First-principles data

| compound | symmetry | case | theory | remark | result | measured |
|---|---|---|---|---|---|---|
| fcc platinum | - | - | MS2 | - | spin magnetic moment of Pt 0.00 Bohr magnetons | - |
| rock-salt YS | Fm-3m | - | optB86b-vdW | - | G_iso 46.0 GPa; E_iso 120 GPa; isotropic Poisson's ratio 0.302; second-order elastic constant C11 252 GPa; second-order elastic constant C12 25.5 GPa; second-order elastic constant C13 25.5 GPa | shear modulus = 48.88 GPa (NaCl type, polycrystal), Young's modulus = 125.5 GPa (single crystal, isotropic average of ultrasonic single-crystal elastic constants), Poisson's ratio = 0.284 (single crystal, isotropic average of ultrasonic single-crystal elastic constants), C11 = 250 GPa, C12 = 20 GPa |
| Mg3Sb2 | P-3m1 | - | revPBE | - | V/N 27.2 Å³/atom | volume = 26.18 Å³/atom (diffraction) |
| samarium orthoaluminate perovskite | - | - | PBEsol | - | low-frequency dielectric constant 19.1 | static permittivity = 20.22 (by microwave dielectric measurement, on a dense polycrystal) |
| alpha-tin(II) selenide | No. 62 | - | SCAN | - | second-order elastic constant C33 30.6 GPa; second-order elastic constant C44 29.2 GPa; second-order elastic constant C66 14.5 GPa | - |
| KAg2SbS3 | P-1 | - | PBE0 | - | V/N 25.7 Å³/atom | volume = 24.70 Å³/atom (293 K, diffraction) |
| Bi₂O₆Sr | No. 162 | - | RPBE | - | V/N 17.3 Å³/atom | volume = 15.77 Å³/atom (diffraction) |
| FeB-type NiY | - | - | PBE | - | cell parameter a 7.177 angstrom; lattice parameter b 4.135 angstrom; cell length c 5.491 angstrom | a = 7.12 Å (single crystal, single-crystal rotation and Weissenberg X-ray photographs, on the paper's own axes) |
| Cr₂K₃P₃S₁₂ | No. 14 | - | r²SCAN+rVV10 | - | cell parameter a 9.711 angstrom; lattice parameter b 11.987 angstrom; cell length c 19.288 angstrom; angle between the a and c axes 113.69 degrees | - |
| B₄Mn₃ | No. 71 | - | rVV10 | - | cell parameter a 2.956 angstrom; lattice parameter b 2.990 angstrom; cell length c 12.661 angstrom | a = 2.96, b = 3.032, c = 12.86 Å (diffraction, on the paper's own axes) |
| baryte (barium sulfate) | - | - | LAK | - | bulk modulus K 63 GPa | bulk modulus = 53 GPa (barite, isotropic polycrystal average) |
| In₂Li₂Se₆Si | No. 9 | structure from r2SCAN with the rVV10 vdW correction | QSGW with the vertex | - | calculated energy gap 3.23 eV | optical gap = 2.54 eV (at an unstated temperature) |
| B2 ScAg | Pm-3m | - | HSE06+D3 | - | formation energy per atom -0.28 eV/atom | formation enthalpy = -0.272 eV/atom |
| Pb2V2O5(SeO3)2 | P-1 | - | HSE06, corrected for spin-orbit coupling | - | calculated energy gap 3.79 eV | Pb2V2O5(SeO3)2 (triclinic): band gap = 2.39 eV |
| spinel cadmium indium sulfide | - | - | revPBE | of the electrons alone, at long wavelengths | RI 2.69; optical anisotropy Δn 0.000 | refractive index = 2.55 |
| rock-salt PbSe | Fm-3m | - | HSEsol | - | optical dielectric constant 18.1 | electronic permittivity = 22.9 |